Relaxed structures from a DFT study of interstitial Fe in GeO2 (P3121)

They can include metastable forms and reference structures, such as a clean host or a free molecule. Learned potentials proposed many of the starting structures, and made any amorphous part.

A periodic cell (FeGe24O48, charge +2, atomic moments summing to 3.9 μB), relaxed in r2SCAN with forces of up to 0.17 eV/Å left:
73
Lattice="-4.9875 -8.6387 0 -9.9751 0 0 0 0 -11.3487" pbc="T T T"
Ge -3.65 -6.244 -11.339
Ge -6.194 -1.97 -11.339
O -1.932 -0.501 -10.964
O -4.264 -4.657 -10.884
O -6.723 -0.36 -10.883
O -9.273 -4.517 -10.761
O -8.735 -7.461 -10.288
O -13.78 -7.306 -9.941
O -6.282 -2.971 -9.908
O -11.326 -2.935 -9.85
Ge -12.722 -8.629 -9.461
Ge -7.698 -8.628 -9.399
Ge -5.216 -4.291 -9.437
Ge -10.29 -4.252 -9.311
O -11.249 -5.675 -8.972
O -6.258 -5.632 -8.967
O -8.753 -1.347 -8.988
O -3.799 -1.261 -8.898
O -11.687 -8.295 -8.072
O -6.61 -8.246 -8.102
O -4.173 -3.928 -8.065
O -9.225 -3.923 -7.961
Ge -11.054 -6.738 -7.566
Ge -6.007 -6.668 -7.559
Ge -8.536 -2.351 -7.548
Ge -3.568 -2.367 -7.523
O -9.341 -6.929 -7.174
O -4.34 -6.946 -7.093
O -6.855 -2.613 -7.096
O -1.877 -2.561 -7.07
O -6.871 -6.04 -6.157
O -11.824 -6.039 -6.142
O -4.365 -1.706 -6.091
O -9.34 -1.648 -6.139
Ge -13.504 -6.276 -5.671
Ge -8.564 -6.266 -5.725
Ge -11.005 -1.924 -5.655
Ge -6.066 -1.929 -5.674
O -9.182 -4.709 -5.189
O -4.205 -4.707 -5.238
O -6.696 -0.366 -5.178
O -1.625 -0.355 -5.085
O -8.822 -7.366 -4.354
O -13.731 -7.305 -4.253
O -11.239 -2.985 -4.263
O -6.277 -3.001 -4.28
Ge -5.285 -4.391 -3.891
Ge -10.217 -4.346 -3.813
Ge -7.725 -0.025 -3.79
Ge -2.775 -0.012 -3.82
O -6.321 -5.728 -3.391
O -11.316 -5.639 -3.342
O -8.787 -1.342 -3.302
O -3.798 -1.288 -3.135
O -11.696 -8.285 -2.376
O -4.299 -4.1 -2.431
O -9.246 -4 -2.366
O -7.034 -8.145 -2.227
Ge -11.185 -6.666 -1.931
Ge -6.14 -6.617 -1.891
Ge -3.601 -2.594 -1.943
Ge -8.62 -2.417 -1.919
O -4.513 -6.978 -1.361
O -9.482 -6.841 -1.362
O -1.959 -2.798 -1.366
O -6.958 -2.683 -1.397
Fe -8.577 -8.635 -0.823
O -4.499 -1.742 -0.594
O -11.965 -5.985 -0.514
O -6.965 -5.831 -0.531
O -9.456 -1.705 -0.523
Ge -8.626 -5.998 -0.001
Ge -11.088 -2.05 0.001

A periodic cell (FeGe24O48, charge +3, net moment 5 μB), relaxed in HSE06 with forces of up to 0.13 eV/Å left:
73
Lattice="-4.9875 -8.6387 0 -9.9751 0 0 0 0 -11.3487" pbc="T T T"
Ge -3.777 -6.364 -11.334
Ge -8.359 -6.153 -11.329
O -4.217 -4.803 -10.771
O -8.968 -4.642 -10.779
O -6.705 -0.439 -10.779
O -1.738 -0.43 -10.82
Fe -10.708 -7.37 -10.404
O -13.941 -7.515 -10.03
O -8.738 -7.37 -10.031
O -11.185 -3.065 -10.033
O -6.239 -3.03 -9.988
Ge -10.055 -4.229 -9.472
Ge -7.948 -0.158 -9.481
Ge -5.242 -4.343 -9.42
Ge -2.692 -0.092 -9.422
O -10.918 -5.772 -9.136
O -6.311 -5.639 -8.967
O -8.812 -1.458 -8.851
O -3.806 -1.317 -8.944
O -11.576 -8.046 -8.563
O -6.77 -8.224 -8.057
O -4.243 -3.929 -8.065
O -9.257 -3.974 -7.967
Ge -6.185 -6.668 -7.551
Ge -11.092 -6.65 -7.542
Ge -3.636 -2.384 -7.548
Ge -8.614 -2.457 -7.399
O -4.528 -6.894 -7.073
O -1.973 -2.567 -7.083
O -9.519 -6.981 -6.956
O -6.938 -2.585 -7.034
O -12.055 -5.939 -6.337
O -7.039 -5.999 -6.198
O -4.459 -1.69 -6.185
O -9.477 -1.722 -6.103
Ge -3.704 -6.199 -5.707
Ge -6.09 -1.922 -5.652
Ge -1.181 -1.917 -5.671
Ge -8.649 -6.251 -5.604
O -6.772 -0.362 -5.263
O -4.257 -4.649 -5.183
O -1.801 -0.363 -5.201
O -9.314 -4.717 -5.137
O -13.703 -7.252 -4.322
O -11.302 -2.955 -4.276
O -6.264 -2.94 -4.259
O -8.767 -7.274 -4.196
Ge -12.706 -8.594 -3.855
Ge -5.23 -4.253 -3.788
Ge -10.238 -4.211 -3.751
Ge -2.769 -0.004 -3.807
O -6.239 -5.608 -3.354
O -3.785 -1.3 -3.272
O -8.739 -1.226 -3.262
O -11.277 -5.485 -3.12
O -11.639 -8.204 -2.503
O -6.757 -8.24 -2.425
O -4.27 -3.893 -2.376
O -9.224 -3.845 -2.385
Ge -6.032 -6.724 -2.059
Ge -11.139 -6.676 -1.917
Ge -3.597 -2.361 -1.911
Ge -8.588 -2.298 -1.907
O -4.397 -6.923 -1.492
O -6.949 -2.574 -1.401
O -1.956 -2.611 -1.391
O -9.687 -6.955 -0.9
O -6.8 -6.055 -0.606
O -9.416 -1.672 -0.492
O -4.437 -1.68 -0.515
O -11.985 -6.391 -0.322
Ge -6.055 -2.035 -0.038
Ge -11.073 -1.95 -0.038

A periodic cell (FeGe24O48, charge +2, net moment 4 μB), relaxed in HSE06 with forces of up to 0.17 eV/Å left:
73
Lattice="-4.9875 -8.6387 0 -9.9751 0 0 0 0 -11.3487" pbc="T T T"
Ge -3.675 -6.348 -11.346
O -4.165 -4.79 -10.789
O -9.061 -4.669 -10.795
O -6.795 -0.51 -10.787
O -1.683 -0.419 -10.821
Fe -10.673 -7.436 -10.284
O -8.686 -7.36 -10.08
O -13.878 -7.463 -10.016
O -6.245 -3.075 -10.004
O -11.204 -3.049 -10.007
Ge -10.114 -4.265 -9.457
Ge -7.935 -0.148 -9.458
Ge -5.208 -4.355 -9.45
Ge -2.663 -0.048 -9.449
O -11.031 -5.726 -9.055
O -6.259 -5.649 -8.962
O -3.773 -1.284 -8.964
O -8.869 -1.416 -8.839
O -11.628 -8.112 -8.424
O -6.76 -8.216 -8.052
O -4.234 -3.903 -8.084
O -9.25 -3.97 -7.988
Ge -3.633 -2.355 -7.573
Ge -11.131 -6.659 -7.524
Ge -6.159 -6.666 -7.547
Ge -8.64 -2.445 -7.423
O -1.983 -2.561 -7.069
O -9.526 -6.965 -6.981
O -4.512 -6.901 -7.043
O -6.962 -2.568 -7.048
O -12.039 -5.961 -6.258
O -7.033 -5.996 -6.204
O -4.476 -1.677 -6.212
O -9.487 -1.741 -6.095
Ge -3.696 -6.213 -5.669
Ge -6.106 -1.907 -5.674
Ge -1.187 -1.923 -5.654
Ge -8.652 -6.252 -5.634
O -9.32 -4.723 -5.151
O -4.272 -4.66 -5.175
O -6.779 -0.357 -5.247
O -1.788 -0.367 -5.175
O -13.726 -7.274 -4.294
O -11.319 -2.979 -4.276
O -6.264 -2.932 -4.28
O -8.765 -7.278 -4.232
Ge -12.707 -8.602 -3.828
Ge -7.739 -8.611 -3.782
Ge -10.267 -4.255 -3.764
Ge -5.239 -4.243 -3.784
O -6.24 -5.588 -3.322
O -3.772 -1.27 -3.254
O -8.74 -1.249 -3.267
O -11.303 -5.528 -3.156
O -11.645 -8.221 -2.486
O -6.726 -8.205 -2.418
O -9.249 -3.87 -2.407
O -4.264 -3.869 -2.39
Ge -6.03 -6.681 -2
Ge -11.081 -6.695 -1.917
Ge -8.598 -2.335 -1.922
Ge -3.615 -2.337 -1.893
O -4.387 -6.902 -1.47
O -6.961 -2.63 -1.419
O -1.976 -2.595 -1.374
O -9.496 -6.927 -1.205
O -6.808 -6.008 -0.571
O -9.418 -1.712 -0.506
O -4.484 -1.683 -0.512
O -11.906 -6.357 -0.353
Ge -8.422 -6.154 -0.051
Ge -11.068 -1.96 -0.024
Ge -6.109 -2.046 -0.038

A periodic cell (FeGe24O48, charge +1, net moment 3 μB), relaxed in HSE06:
73
Lattice="-4.9875 -8.6387 0 -9.9751 0 0 0 0 -11.3487" pbc="T T T"
Fe -9.755 -8.521 -11.267
Ge -6.287 -2.249 -11.345
Ge -1.135 -1.914 -11.324
O -4.193 -4.749 -10.801
O -9.17 -4.541 -10.8
O -6.689 -0.623 -10.783
O -1.692 -0.352 -10.805
O -8.651 -7.215 -10.052
O -13.659 -7.385 -10.031
O -6.37 -3.252 -9.957
O -11.264 -2.967 -9.944
Ge -7.702 -8.608 -9.443
Ge -5.195 -4.422 -9.416
Ge -10.226 -4.253 -9.419
Ge -7.701 -0.046 -9.442
O -11.183 -5.634 -8.986
O -6.163 -5.772 -8.94
O -8.74 -1.324 -8.923
O -3.788 -1.257 -8.941
O -11.654 -8.228 -8.126
O -4.248 -3.888 -8.07
O -6.765 -8.264 -8.023
O -9.252 -3.892 -8.029
Ge -11.064 -6.679 -7.589
Ge -3.631 -2.34 -7.568
Ge -6.08 -6.754 -7.503
Ge -8.616 -2.359 -7.519
O -9.427 -6.916 -7.064
O -1.984 -2.568 -7.069
O -4.438 -6.993 -7.002
O -6.966 -2.577 -7.036
O -11.925 -6.028 -6.226
O -6.945 -6.034 -6.18
O -9.478 -1.686 -6.168
O -4.463 -1.707 -6.177
Ge -13.549 -6.281 -5.664
Ge -8.592 -6.269 -5.676
Ge -6.105 -1.937 -5.665
Ge -1.152 -1.93 -5.68
O -9.202 -4.719 -5.176
O -4.195 -4.729 -5.19
O -6.711 -0.398 -5.138
O -1.753 -0.403 -5.111
O -13.672 -7.3 -4.256
O -8.751 -7.312 -4.285
O -11.287 -3.026 -4.331
O -6.236 -3.016 -4.304
Ge -10.253 -4.328 -3.85
Ge -12.673 -8.629 -3.758
Ge -7.738 -8.619 -3.751
Ge -5.207 -4.329 -3.835
O -11.219 -5.677 -3.334
O -6.207 -5.658 -3.34
O -8.735 -1.292 -3.277
O -3.799 -1.256 -3.197
O -11.67 -8.229 -2.373
O -6.778 -8.187 -2.356
O -9.356 -3.918 -2.413
O -4.239 -3.93 -2.432
Ge -11.086 -6.654 -1.914
Ge -6.068 -6.662 -1.932
Ge -8.707 -2.387 -1.935
Ge -3.654 -2.396 -1.895
O -4.448 -6.932 -1.381
O -7.089 -2.77 -1.416
O -2.038 -2.569 -1.313
O -9.455 -6.863 -1.234
O -6.88 -5.849 -0.599
O -11.936 -5.993 -0.549
O -4.646 -1.847 -0.526
O -9.484 -1.695 -0.541
Ge -13.565 -6.274 -0.018
Ge -8.481 -6.013 -0.004

A periodic cell (FeGe24O48, net moment 2 μB), relaxed in HSE06 with forces of up to 0.13 eV/Å left:
73
Lattice="-4.9875 -8.6387 0 -9.9751 0 0 0 0 -11.3487" pbc="T T T"
Ge -13.586 -6.365 -11.328
Ge -6.034 -1.875 -11.314
O -8.666 -4.377 -10.938
O -4.15 -4.803 -10.814
O -1.673 -0.489 -10.818
O -6.588 -0.345 -10.638
O -8.646 -7.34 -10.194
Fe -10.531 -6.712 -10.117
O -11.127 -3.177 -10.066
O -13.814 -7.477 -10.008
O -6.14 -2.996 -10
Ge -10.04 -4.523 -9.678
Ge -5.176 -4.336 -9.481
Ge -2.706 -0.02 -9.519
Ge -7.801 -0.093 -9.369
O -6.24 -5.612 -8.978
O -8.764 -1.477 -9.015
O -3.78 -1.268 -8.962
O -11.578 -5.725 -8.763
O -6.771 -8.185 -8.125
O -9.283 -4.062 -8.128
O -4.246 -3.896 -8.083
O -11.921 -8.329 -7.915
Ge -6.176 -6.648 -7.581
Ge -8.671 -2.531 -7.615
Ge -3.668 -2.34 -7.582
Ge -11.325 -6.753 -7.398
O -2.04 -2.582 -7.05
O -9.633 -6.983 -7.009
O -4.559 -6.869 -6.989
O -7.03 -2.682 -7.047
O -7.097 -5.999 -6.26
O -9.492 -1.762 -6.277
O -4.56 -1.688 -6.237
O -12.045 -6.109 -5.961
Ge -8.718 -6.278 -5.705
Ge -6.198 -1.934 -5.713
Ge -1.147 -1.922 -5.718
Ge -3.753 -6.247 -5.576
O -9.322 -4.741 -5.164
O -6.791 -0.382 -5.196
O -1.756 -0.366 -5.234
O -4.291 -4.668 -5.117
O -8.757 -7.318 -4.306
O -11.232 -2.922 -4.294
O -6.306 -2.944 -4.29
O -13.851 -7.353 -4.235
Ge -12.714 -8.597 -3.791
Ge -7.697 -8.61 -3.831
Ge -10.229 -4.234 -3.77
Ge -5.275 -4.226 -3.751
O -6.233 -5.596 -3.283
O -8.701 -1.282 -3.26
O -3.715 -1.277 -3.286
O -11.322 -5.446 -3.154
O -11.627 -8.158 -2.492
O -6.645 -8.235 -2.494
O -9.156 -3.86 -2.446
O -4.294 -3.825 -2.371
Ge -6 -6.716 -1.971
Ge -11.029 -6.635 -1.931
Ge -8.552 -2.332 -1.879
Ge -3.585 -2.312 -1.893
O -4.345 -6.919 -1.453
O -9.356 -6.738 -1.471
O -1.957 -2.621 -1.384
O -6.9 -2.448 -1.359
O -6.783 -6.114 -0.551
O -9.441 -1.643 -0.56
O -4.412 -1.602 -0.526
O -11.868 -6.253 -0.407
Ge -8.46 -6.027 -0.11
Ge -11.039 -2.026 0

A periodic cell (FeGe24O48, charge -2), relaxed in HSE06 with forces of up to 0.21 eV/Å left:
73
Lattice="-4.9875 -8.6387 0 -9.9751 0 0 0 0 -11.3487" pbc="T T T"
O -10.474 -5.293 -11.333
Ge -1.207 -1.96 -11.295
Ge -6.181 -1.821 -11.302
Ge -13.472 -6.426 -11.224
Fe -11.281 -6.937 -10.942
O -1.872 -0.417 -10.866
O -4.274 -4.832 -10.85
O -6.854 -0.323 -10.65
O -8.45 -4.491 -10.436
O -8.997 -7.307 -10.321
O -14.188 -7.531 -9.88
O -11.153 -3.017 -9.933
O -6.12 -2.87 -9.938
Ge -10.103 -4.45 -9.73
Ge -7.922 -8.484 -9.616
Ge -5.211 -4.296 -9.522
Ge -8.031 -0.03 -9.322
O -11.174 -5.86 -9.091
O -3.85 -1.195 -8.973
O -6.301 -5.466 -8.863
O -8.832 -1.499 -8.887
O -6.958 -8.06 -8.215
O -4.165 -3.872 -8.176
O -11.967 -8.237 -7.993
O -9.534 -4.086 -8.032
Ge -11.201 -6.722 -7.589
Ge -6.209 -6.625 -7.6
Ge -8.748 -2.631 -7.562
Ge -3.657 -2.305 -7.64
O -7.082 -2.873 -7.081
O -9.585 -7.005 -7.016
O -4.6 -6.941 -7.01
O -2.055 -2.531 -7.028
O -12.054 -5.965 -6.267
O -4.608 -1.761 -6.286
O -7.071 -6.041 -6.198
O -9.494 -1.917 -6.15
Ge -6.237 -2.08 -5.784
Ge -8.697 -6.338 -5.67
Ge -3.686 -6.273 -5.679
Ge -11.135 -2.057 -5.615
O -6.955 -0.555 -5.402
O -4.301 -4.742 -5.134
O -1.665 -0.476 -5.107
O -9.308 -4.847 -5.042
O -8.766 -7.497 -4.394
O -13.683 -7.348 -4.324
O -11.311 -3.144 -4.266
O -6.311 -3.042 -4.326
Ge -7.65 -0.039 -3.889
Ge -5.296 -4.335 -3.756
Ge -2.668 -0.013 -3.754
Ge -10.299 -4.444 -3.648
O -3.672 -1.353 -3.291
O -8.767 -1.231 -3.265
O -6.246 -5.678 -3.237
O -11.316 -5.701 -3.077
O -11.328 -8.424 -2.817
O -6.637 -8.254 -2.416
O -9.243 -3.838 -2.388
O -4.375 -3.846 -2.366
Ge -8.689 -2.278 -1.887
Ge -3.697 -2.333 -1.866
Ge -10.889 -6.968 -1.817
O -9.077 -6.673 -1.765
Ge -6.054 -6.711 -1.81
O -4.406 -6.935 -1.346
O -2.101 -2.652 -1.278
O -7.064 -2.472 -1.297
O -4.584 -1.536 -0.584
O -6.887 -6.039 -0.459
O -9.581 -1.631 -0.547
Ge -8.654 -5.914 -0.19

A periodic cell (FeGe24O48, charge -2, net moment 4 μB), relaxed in HSE06 with forces of up to 0.21 eV/Å left:
73
Lattice="-4.9875 -8.6387 0 -9.9751 0 0 0 0 -11.3487" pbc="T T T"
O -10.413 -5.298 -11.322
Ge -1.203 -1.977 -11.301
Ge -6.208 -1.86 -11.285
Ge -13.57 -6.395 -11.206
Fe -11.239 -7.017 -10.869
O -4.398 -4.803 -10.857
O -1.857 -0.437 -10.859
O -6.899 -0.351 -10.652
O -8.409 -4.508 -10.409
O -8.941 -7.314 -10.3
O -14.283 -7.555 -9.858
O -11.129 -3.024 -9.935
O -6.173 -2.844 -9.875
Ge -10.058 -4.429 -9.712
Ge -7.882 -8.501 -9.595
Ge -5.276 -4.285 -9.484
Ge -8.101 -0.025 -9.313
O -11.149 -5.784 -9.043
O -3.845 -1.195 -8.97
O -8.838 -1.515 -8.873
O -6.331 -5.481 -8.824
O -6.931 -8.098 -8.18
O -4.188 -3.87 -8.168
O -11.966 -8.182 -8.056
O -9.505 -4.085 -8.007
Ge -11.201 -6.684 -7.572
Ge -6.194 -6.652 -7.579
Ge -3.659 -2.307 -7.638
Ge -8.73 -2.636 -7.537
O -7.063 -2.889 -7.079
O -9.596 -7.021 -6.999
O -4.584 -6.946 -6.988
O -2.051 -2.522 -7.042
O -12.058 -5.935 -6.257
O -4.599 -1.756 -6.277
O -7.061 -6.064 -6.185
O -9.489 -1.901 -6.145
Ge -6.229 -2.08 -5.786
Ge -8.693 -6.335 -5.671
Ge -3.684 -6.257 -5.66
Ge -11.137 -2.035 -5.63
O -6.998 -0.565 -5.472
O -9.274 -4.814 -5.087
O -4.305 -4.729 -5.119
O -1.682 -0.462 -5.12
O -8.775 -7.486 -4.387
O -13.665 -7.34 -4.313
O -11.303 -3.12 -4.281
O -6.319 -3.028 -4.321
Ge -7.624 -0.039 -3.927
Ge -2.687 -0.018 -3.759
Ge -10.275 -4.42 -3.699
Ge -5.315 -4.331 -3.748
O -6.264 -5.684 -3.252
O -3.681 -1.362 -3.286
O -8.751 -1.205 -3.272
O -11.262 -5.713 -3.172
O -11.235 -8.451 -2.942
O -6.651 -8.273 -2.423
O -9.238 -3.82 -2.422
O -4.401 -3.844 -2.355
Ge -10.837 -6.978 -1.904
Ge -8.686 -2.267 -1.909
Ge -3.717 -2.334 -1.854
Ge -6.085 -6.722 -1.826
O -9.014 -6.646 -1.785
O -4.443 -6.951 -1.351
O -2.123 -2.668 -1.267
O -7.069 -2.483 -1.303
O -9.583 -1.642 -0.563
O -4.611 -1.552 -0.562
O -6.859 -6.047 -0.446
Ge -8.617 -5.92 -0.19

A periodic cell (FeGe24O48, charge +4, net moment 4 μB), relaxed in HSE06 with forces of up to 0.16 eV/Å left:
73
Lattice="-4.9875 -8.6387 0 -9.9751 0 0 0 0 -11.3487" pbc="T T T"
Ge -6.015 -2.084 -11.289
Ge -11.079 -1.965 -11.275
Ge -8.681 -6.267 -11.213
O -4.448 -4.486 -10.856
O -9.258 -4.713 -10.772
O -6.522 -0.413 -10.792
O -1.777 -0.428 -10.829
O -13.092 -7.344 -10.464
O -8.812 -7.4 -9.926
O -11.29 -3.031 -9.919
O -6.324 -2.935 -9.819
Ge -10.229 -4.285 -9.373
Ge -7.638 -0.055 -9.361
Ge -2.761 -0.068 -9.432
Ge -5.336 -4.306 -9.332
O -11.137 -5.715 -8.953
O -6.314 -5.667 -8.903
O -3.807 -1.359 -8.939
O -8.741 -1.28 -8.933
O -6.761 -8.278 -8.062
O -11.709 -8.242 -7.991
O -4.258 -3.965 -8.03
O -9.25 -3.864 -8.001
Ge -3.639 -2.405 -7.553
Ge -11.098 -6.68 -7.508
Ge -6.162 -6.748 -7.523
Ge -8.627 -2.325 -7.494
O -4.494 -6.914 -7.066
O -1.984 -2.626 -7.066
O -9.496 -6.982 -6.876
O -7.002 -2.587 -6.949
O -11.975 -6.019 -6.172
O -9.502 -1.586 -6.177
O -6.966 -6.179 -6.057
O -4.452 -1.763 -6.148
Ge -13.612 -6.305 -5.679
Ge -1.179 -1.879 -5.734
Ge -8.63 -6.176 -5.64
Ge -6.079 -1.977 -5.607
O -1.929 -0.364 -5.218
O -4.197 -4.774 -5.052
O -9.072 -4.605 -5.116
O -6.628 -0.423 -5.026
O -13.759 -7.381 -4.303
O -11.223 -2.872 -4.285
O -6.186 -3.009 -4.18
O -8.963 -7.355 -4.006
Ge -5.306 -4.427 -3.793
Ge -10.143 -4.126 -3.815
Ge -2.816 -0.177 -3.772
Ge -7.772 -0.048 -3.783
O -11.045 -5.589 -3.44
O -6.395 -5.67 -3.296
O -3.837 -1.478 -3.252
O -8.742 -1.288 -3.112
Ge -10.321 -6.993 -2.799
O -6.892 -8.345 -2.381
O -11.643 -8.112 -2.447
O -9.203 -3.905 -2.373
O -4.214 -4.098 -2.223
Ge -6.304 -6.781 -1.955
Ge -8.584 -2.401 -1.775
Ge -3.547 -2.412 -1.817
O -4.647 -6.815 -1.427
O -1.928 -2.687 -1.325
O -6.92 -2.619 -1.305
O -9.9 -7.027 -1.053
Ge -3.923 -5.36 -0.859
O -12.186 -5.789 -0.829
O -7.187 -6.046 -0.665
O -4.418 -1.737 -0.493
O -9.426 -1.732 -0.413
Fe -11.784 -7.385 -0.312

A periodic cell (FeGe24O48, net moment 4 μB), relaxed in HSE06 with forces of up to 0.21 eV/Å left:
73
Lattice="-4.9875 -8.6387 0 -9.9751 0 0 0 0 -11.3487" pbc="T T T"
O -4.197 -4.736 -10.816
O -8.995 -4.501 -10.779
O -6.781 -0.433 -10.775
O -1.715 -0.409 -10.831
Fe -10.608 -7.341 -10.467
O -13.884 -7.397 -10.015
O -11.253 -3.034 -9.983
O -6.239 -3.012 -9.953
O -8.61 -7.272 -9.929
Ge -10.125 -4.252 -9.465
Ge -7.636 -8.637 -9.425
Ge -5.206 -4.32 -9.446
Ge -7.895 -0.045 -9.418
O -11.056 -5.709 -9.052
O -6.242 -5.609 -8.918
O -8.831 -1.38 -8.881
O -3.736 -1.269 -8.93
O -11.727 -8.169 -8.195
O -6.642 -8.246 -8.051
O -4.193 -3.9 -8.09
O -9.294 -3.926 -7.97
Ge -3.591 -2.355 -7.571
Ge -11.086 -6.662 -7.548
Ge -6.09 -6.676 -7.548
Ge -8.621 -2.405 -7.474
O -4.431 -6.886 -7.067
O -1.946 -2.578 -7.056
O -9.465 -6.953 -7.009
O -6.955 -2.624 -7.042
O -6.956 -6.042 -6.173
O -11.958 -5.946 -6.231
O -4.452 -1.718 -6.193
O -9.446 -1.69 -6.119
Ge -3.614 -6.233 -5.673
Ge -6.091 -1.955 -5.679
Ge -1.133 -1.925 -5.658
Ge -8.598 -6.272 -5.648
O -6.745 -0.41 -5.218
O -1.77 -0.393 -5.153
O -9.225 -4.735 -5.127
O -4.245 -4.711 -5.137
O -13.732 -7.34 -4.337
O -8.772 -7.336 -4.28
O -11.268 -3.003 -4.3
O -6.258 -2.992 -4.291
Ge -10.251 -4.309 -3.784
Ge -5.256 -4.314 -3.771
Ge -7.742 -0.03 -3.835
Ge -2.761 -0.007 -3.771
O -11.33 -5.583 -3.27
O -6.302 -5.619 -3.299
O -8.758 -1.332 -3.297
O -3.78 -1.321 -3.267
O -11.712 -8.264 -2.475
O -6.738 -8.241 -2.41
O -9.288 -3.916 -2.383
O -4.286 -3.91 -2.378
Ge -11.094 -6.72 -1.98
Ge -6.161 -6.678 -1.918
Ge -8.638 -2.376 -1.902
Ge -3.654 -2.368 -1.88
O -9.438 -6.924 -1.462
O -4.491 -6.879 -1.441
O -6.996 -2.622 -1.379
O -2.015 -2.622 -1.357
O -11.937 -6.25 -0.468
O -6.987 -6.004 -0.547
O -9.475 -1.682 -0.538
O -4.516 -1.676 -0.521
Ge -3.681 -6.299 -0.024
Ge -8.65 -6.137 -0.023
Ge -6.146 -1.993 -0.005
Ge -1.135 -1.958 -0.007

A periodic cell (FeGe24O48, charge -2, net moment 2 μB), relaxed in HSE06 with forces of up to 0.15 eV/Å left:
73
Lattice="-4.9875 -8.6387 0 -9.9751 0 0 0 0 -11.3487" pbc="T T T"
Ge -13.646 -6.438 -11.295
Ge -1.196 -1.995 -11.312
Ge -6.184 -1.833 -11.264
Fe -11.4 -6.71 -10.954
O -4.443 -4.853 -10.895
O -1.838 -0.453 -10.866
O -6.851 -0.317 -10.666
O -8.332 -4.549 -10.311
O -8.873 -7.301 -10.238
O -14.241 -7.571 -9.898
O -11.096 -3.025 -9.932
O -6.142 -2.839 -9.862
Ge -10.001 -4.409 -9.69
Ge -7.846 -8.523 -9.581
Ge -5.284 -4.31 -9.502
Ge -8.046 -0.034 -9.347
O -11.154 -5.806 -9.125
O -3.823 -1.211 -8.969
O -8.795 -1.523 -8.895
O -6.314 -5.505 -8.805
O -6.87 -8.145 -8.173
O -4.166 -3.9 -8.206
O -11.998 -8.195 -8.018
O -9.54 -4.064 -7.966
Ge -3.661 -2.338 -7.652
Ge -11.208 -6.692 -7.63
Ge -6.187 -6.679 -7.562
Ge -8.738 -2.608 -7.528
O -9.605 -7.014 -7.043
O -4.58 -6.964 -6.965
O -7.082 -2.873 -7.038
O -2.057 -2.563 -7.044
O -12.05 -5.9 -6.322
O -4.599 -1.78 -6.289
O -7.082 -6.098 -6.182
O -9.507 -1.855 -6.15
Ge -6.221 -2.072 -5.758
Ge -8.723 -6.347 -5.693
Ge -3.653 -6.242 -5.676
Ge -1.18 -2.035 -5.642
O -6.926 -0.54 -5.38
O -9.301 -4.828 -5.097
O -4.294 -4.723 -5.129
O -1.756 -0.478 -5.144
O -8.843 -7.491 -4.399
O -13.603 -7.293 -4.302
O -11.296 -3.11 -4.28
O -6.306 -3.028 -4.3
Ge -12.583 -8.635 -3.863
Ge -5.309 -4.348 -3.757
Ge -2.77 -0.047 -3.786
Ge -10.267 -4.403 -3.696
O -6.286 -5.7 -3.308
O -3.738 -1.4 -3.294
O -8.72 -1.172 -3.241
O -11.271 -5.656 -3.105
O -11.278 -8.367 -2.785
O -6.722 -8.296 -2.46
O -9.178 -3.816 -2.459
O -4.398 -3.886 -2.352
Ge -6.143 -6.749 -1.893
Ge -3.724 -2.367 -1.852
Ge -8.651 -2.268 -1.904
Ge -10.9 -6.887 -1.809
O -9.09 -6.744 -1.688
O -4.506 -7.01 -1.417
O -2.126 -2.694 -1.269
O -7.046 -2.489 -1.276
O -9.581 -1.659 -0.578
O -4.583 -1.573 -0.552
O -6.87 -6.026 -0.515
Ge -8.595 -5.953 -0.126
O -10.312 -5.206 -0.001

A periodic cell (FeGe24O48, charge -1, net moment 1 μB), relaxed in HSE06 with forces of up to 0.20 eV/Å left:
73
Lattice="-4.9875 -8.6387 0 -9.9751 0 0 0 0 -11.3487" pbc="T T T"
Ge -1.202 -1.967 -11.302
Ge -6.145 -1.84 -11.319
Ge -13.491 -6.476 -11.244
Fe -11.258 -6.984 -10.927
O -4.199 -4.877 -10.832
O -1.853 -0.427 -10.845
O -6.809 -0.318 -10.65
O -8.496 -4.528 -10.462
O -8.999 -7.34 -10.321
O -11.167 -3.055 -9.96
O -6.101 -2.917 -9.979
O -14.115 -7.557 -9.894
Ge -10.124 -4.469 -9.715
Ge -7.916 -8.516 -9.597
Ge -5.177 -4.323 -9.524
Ge -8.009 -0.092 -9.301
O -11.189 -5.875 -9.089
O -3.869 -1.211 -8.974
O -6.28 -5.498 -8.9
O -8.82 -1.55 -8.907
O -6.964 -8.064 -8.203
O -4.158 -3.884 -8.172
O -11.948 -8.255 -7.994
O -9.528 -4.107 -8.033
Ge -11.21 -6.728 -7.566
Ge -6.221 -6.622 -7.596
Ge -3.669 -2.311 -7.631
Ge -8.747 -2.654 -7.545
O -7.079 -2.852 -7.065
O -9.589 -6.998 -7.013
O -4.609 -6.938 -7.01
O -2.055 -2.518 -7.046
O -12.067 -5.967 -6.26
O -4.611 -1.755 -6.277
O -7.085 -6.01 -6.21
O -9.498 -1.898 -6.162
Ge -6.237 -2.062 -5.759
Ge -8.705 -6.316 -5.671
Ge -3.707 -6.26 -5.676
Ge -1.171 -2.017 -5.638
O -6.925 -0.526 -5.347
O -9.329 -4.819 -5.06
O -4.307 -4.723 -5.137
O -1.682 -0.437 -5.135
O -8.774 -7.451 -4.372
O -13.694 -7.321 -4.307
O -11.321 -3.087 -4.273
O -6.319 -3.028 -4.305
Ge -7.673 -0.012 -3.861
Ge -5.294 -4.319 -3.754
Ge -2.683 0.001 -3.774
Ge -10.3 -4.373 -3.673
O -3.691 -1.336 -3.308
O -6.235 -5.675 -3.24
O -8.773 -1.216 -3.249
O -11.339 -5.617 -3.072
O -11.406 -8.346 -2.716
O -6.652 -8.257 -2.425
O -9.244 -3.832 -2.387
O -4.372 -3.841 -2.359
Ge -10.912 -6.857 -1.857
Ge -8.683 -2.272 -1.879
Ge -3.68 -2.322 -1.887
Ge -6.044 -6.726 -1.839
O -9.12 -6.71 -1.731
O -4.39 -6.967 -1.361
O -2.085 -2.645 -1.298
O -7.052 -2.46 -1.306
O -4.559 -1.52 -0.598
O -6.872 -6.068 -0.473
O -9.566 -1.637 -0.528
Ge -8.623 -5.965 -0.173
O -10.514 -5.369 -0.002
